Calculated properties

formula	symmetry	system	method	remark	result	observed
ordered SiTe0.5S1.5	C2, No. 5	-	GLLB-SC	-	average electron effective mass 0.52 m_e	-
HfNbFe	Imma	-	AM05	doubtful: it includes the strain energy of another functional's geometry	formation energy -0.17 eV atom⁻¹	-
AlCuLa	P-62m, No. 189	-	SevenNet-0 (machine-learned potential)	-	formation energy -0.39 eV atom⁻¹	-
ZnSiO3	R3c, No. 161	-	PBEsol	-	direction-averaged hole mass mh (harmonic mean) 1.986 m_e; G_VRH 146.0 GPa; Young's modulus E in the Hill approximation 366.5 GPa; C11 511.2 GPa; C12 191.7 GPa	-
PbTiBa2O6	Amm2, No. 38	-	AM05	-	average electron effective mass 0.53 m_e	-
ε-In2S3	-	under biaxial strain of +1% in the (10-10) plane	PET-MAD-S 1.6+D3(BJ) (machine-learned potential)	-	elastic strain energy 1.612 meV per atom; average of the two in-plane principal stresses (tension taken as positive) 1.162 GPa	-
orthorhombic Cu2GeSe3	Imm2, No. 44	under biaxial strain of -1% in the (010) plane	HSE12s	doubtful	computed lowest direct bandgap 0.345 eV	unstrained Cu2GeSe3 (Imm2): band gap = 0.78 eV
BiSn6Au3Sb2	C2/m, No. 12	-1.5% [001] uniaxial strain	PBEsol	-	min. optical phonon freq. at Γ (imag. as negative) 32.98 cm-1	-
Ta2Si	P-3m1, No. 164	-	r2SCAN+SOC	-	electronic DOS in a window of about ±0.4 eV centered on the Fermi energy 0.364 states/eV per atom	-
double perovskite BiErBa2O6	-	-	PBEsol	-	ρ 7.954 g cm⁻³; average distance from each atom to its closest neighbor 2.294 Å; length of lattice vector a 8.544 Å; average distance from the Bi site to its 6 nearest neighbors 2.104 Å	-
InZnHf	P63/mmc, No. 194	-	WC	doubtful: it includes the strain energy of another functional's geometry	formation energy -0.20 eV atom⁻¹	-
RbP3	I4/mcm, No. 140	-	PET-OMat-S+D3(BJ) (machine-learned potential)	-	volume per atom 31.6 Å³/atom	-